Calculated properties

With r2SCAN, we obtain for As4 In5 Sb1 (I-4m2, #119) (uniaxial ε_[001] = +2.4%, ε$_⊥$ = 0) an energy relative to the unstrained cell of 4.093 meV/atom and a uniaxial stress, positive in tension of 1.813 GPa.

Calculations on CrB-type tantalum monoboride (under biaxial strain of +0.8% in the (001) plane) with HSE06 yield a density of states within about 0.2 eV of the Fermi level of 0.192 states/eV per atom, a mean Fermi velocity of 7.190 10⁵ m/s, an energy relative to the unstrained cell of 2.783 meV/atom and a mean in-plane stress, positive in tension of 4.916 GPa.

With DSH, we obtain for Al2 In1 P3 (I-4m2, #119) (under uniaxial strain of +3% in the [001] direction) a theoretical smallest direct gap of 2.723 eV.

With r2SCAN, we obtain for Cs1 H2 O3 P1 S1 (Cm, #8) a mean electron mass of 0.43 electron masses.

With mBEEF, we obtain for Ba2 Cu1 Ir1 (R3m, #160) a volume of 35.6 Å³ per atom.

Calculations on InBiO4 (Cmcm) with SevenNet-0 (machine-learned potential) yield a volume of 15.9 Å³ per atom.

Calculations on Mo3 N5 Nb2 (P-6m2, #187) (in the W$_2$Mo$_3$N$_5$ lattice) with TM yield a density of states within about 0.2 eV of the Fermi level of 0.368 states/eV per atom.

Calculations on B2 RhGa with HSE12s yield a volume of 13.4 Å³ per atom. Measurements on it find a volume of 13.55 Å³/atom (diffraction).

Calculations on gallium niobate (I-4, #82) (in the GaVO$_4$ lattice) with PBEsol yield a theoretical band gap of 4.66 eV.

With r2SCAN, we obtain for C2 Hf5 Zr1 (C2/m, #12) a density of states within about 0.4 eV of the Fermi level of 0.741 states/eV per atom, a highest zone-centre vibration of the computed cell of 592.8 cm⁻¹ and an energy of mixing from Zr3C and Hf3C in the Immm structure of 8.543 meV/atom.

With PBEsol, we obtain for Se3 Te5 Y4 (Fmm2, #42) a bulk modulus of 71 GPa.

Calculations on Ca2SnTe3 (Immm) (+2% uniaxial strain along [010], other dimensions held) with r2SCAN yield an energy relative to the unstrained cell of 3.816 meV/atom and a uniaxial stress, positive in tension of 1.789 GPa.